When TaMo5 (space group P2/m) (-1% uniaxial strain along [100]) is calculated with EAM (force field) (remark: without LO-TO splitting), the maximum zone-center phonon frequency (no LO-TO splitting) is 271 cm⁻¹.
We ran GLLB-SC on ordered Mg₀.₇₅Cd₀.₂₅S (space group Cmmm) and found that its computed electronic band gap is 3.14 eV.
We ran HSE06 on BeMgSn₂P₄ (space group I4̄2m) and found that its electron band mass is 0.17 m₀.
When InAl₂AsSb₂ (space group P3m1) is calculated with PBEsol, the K0 is 53 GPa.
When H₄PbNCl₃ (space group R3) ([11̄00], [0001] shear strain component = +2.25%) is calculated with HSE06+BSE, the BSE refractive index at 589 nm is 2.264.
When ordered Cd₀.₅Hg₀.₅S (space group I4̄2d) (+1.5% equibiaxial strain in (100)) is calculated with r²SCAN-L, the E(ε) − E(0) is 1.177 meV atom⁻¹ and the average of the two in-plane principal stresses (tension taken as positive) is 0.545 GPa.
When ordered In₀.₄Al₀.₆P₀.₈Sb₀.₂ (space group R3m) (+2% equibiaxial strain in (112̄0)) is calculated with HSE06, the volume is 24.9 Å³/atom.
When CoAuBi₃ (space group P2₁/m) is calculated with PET-OMat-S (machine-learned potential), the wavenumber of the lowest-lying optical phonon at the Brillouin zone centre (negative if imaginary) is 29.01 cm⁻¹.
When RhCu (space group R3̄m) (in the PtCu lattice) is calculated with PBEsol+DMFT, the highest long-lived on-site d-electron moment in the paramagnetic (PM) phase is 0.212 Bohr magnetons, the largest instantaneous d-shell magnetic moment is 1.265 Bohr magnetons and the quasi-particle mass in units of the bare band mass is 1.259.
When Fr₂LuAgBr₆ (space group Fm3̄m) (uniaxial strain ∥ [110]: +0.75%) is calculated with r2SCAN, the D_calc is 5.668 g/cc, the average nearest-neighbor distance ⟨dNN⟩ is 2.997 Å, the shortest Ag–X distance (X in the first shell) is 2.854 Å, the longest Ag bond length in the first coordination shell is 2.881 Å and the average strain perpendicular to the loading direction is -0.246 %.
We ran PBEsol on PtCu₂Al (space group F4̄3m) and found that its electronic density of states near the Fermi level (within about 0.2 eV) is 0.319 states/eV per atom, its Fermi velocity averaged over the Fermi surface is 10.04 10⁵ m/s, its C11 is 175.9 GPa, its C12 is 186.4 GPa and its C44 is 97.92 GPa.
When ScSbSe (space group P4/nmm) (uniaxial strain ∥ [001]: +4.5%) is calculated with MACE-MPA-0 (machine-learned potential), the E(ε) − E(0) is 13.14 meV atom⁻¹ and the uniaxial normal stress (compression negative) is 3.532 GPa.
We ran PBEsol on Ba₂CdH₆ (space group Fm3̄m) (in the Ba₂MgH₆ lattice) (remark: without LO-TO splitting) and found that its maximum zone-center phonon frequency (no LO-TO splitting) is 1198 cm⁻¹.
We ran HSE06 on Pb₆S₂Te₃Se (space group Amm2) (remark: doubtful: the cell and its end members may not have kept one structure) and found that its enthalpy of mixing ΔH_mix from the I4/mmm end members Pb₃SSe₂ and Pb₃STe₂ is 10.29 meV atom⁻¹.
When BaSr₂NiO₄ (space group C2/c) (at 7.5 GPa) is calculated with HSE06, the longest Sr bond length in the first coordination shell is 2.681 Å and the (V − V0)/V0 is -7.387 %.
When In₅GaSe₃S₃ (space group P3m1) is calculated with LDA, the volume is 25.8 Å³/atom.
When La₂InTe (space group P4/mmm) is calculated with LDA, the electronic density of states near the Fermi level (within about 0.2 eV) is 0.752 states/eV per atom and the Fermi velocity averaged over the Fermi surface is 3.470 10⁵ m/s.
When monoclinic copper germanium sulfide (+0.75% equibiaxial strain in (001)) is calculated with PET-OMat-S (machine-learned potential), the E(ε) − E(0) is 0.974 meV atom⁻¹ and the average of the two in-plane principal stresses (tension taken as positive) is 1.087 GPa.
We ran HSE06 on RbCrSe2 (space group R3m) and found that its computed electronic band gap is 1.64 eV.
We ran PBEsol on BaBO₃ (space group P1) and found that its wavenumber of the lowest-lying optical phonon at the Brillouin zone centre (negative if imaginary) is 51.94 cm⁻¹, its relative permittivity εr (electronic contribution, averaged over directions) is 2.987 and its polarization-averaged long-wavelength refractive index is 1.728.
We ran PBEsol on Cu₂La₂Sb₂N (space group I4/mmm) and found that its wavenumber of the lowest-lying optical phonon at the Brillouin zone centre (negative if imaginary) is 58.11 cm⁻¹.
When ScAgO2 (space group P63/mmc) (-0.5% biaxial strain in the (0001) plane) is calculated with PBEsol, the hole effective mass (harmonic mean over directions) is 1.395 m₀, the E(ε) − E(0) is 0.618 meV atom⁻¹ and the average of the two in-plane principal stresses (tension taken as positive) is -1.204 GPa.
We ran r²SCAN+SOC on Ga7P5As2 (space group R3m) (on the lattice of Al7P5As2) and found that its computed minimum direct energy gap is 1.372 eV.
We ran r²SCAN+D3(BJ) on SiP (space group R-3m) (-1% biaxial strain in the (0001) plane) and found that its volume is 19.9 Å³/atom. Measurements on unstrained SiP (Cmc21) find a volume of 20.64 Å³/atom (293 K, diffraction).
We ran PBEsol on Tl₂NaIrF₆ (space group Fm3̄m) and found that its electron band mass is 0.52 m₀.
When LiBaScP₂ (space group I4̄m2) is calculated with MS2, the computed electronic band gap is 1.04 eV.
When cadmium pyroantimonate (space group C2/m) is calculated with r2SCAN, the volume is 15.6 Å³/atom.
We ran r2SCAN on RbHgBiBr₃Cl₃ (space group P1) (remark: doubtful: two programs disagree under PBEsol) and found that its hole effective mass (harmonic mean over directions) is 5.209 m₀.
We ran WC on YBiOS2 (space group Ima2) and found that its computed electronic band gap is 1.57 eV.
We ran r2SCAN on stannite Ag₂CdSnSe₄ ((110) plane strained biaxially by +4.5%, remaining dimensions unchanged) (remark: doubtful: the gap is so narrow that the bands may be crossed or inverted) and found that its computed electronic band gap is 0.05 eV.
When Ti₂PtAl₃ (space group P3m1) is calculated with SevenNet-0 (machine-learned potential), the volume is 16.5 Å³/atom.
When W₂IrCo (space group Pmmm) is calculated with TM, the volume is 13.9 Å³/atom.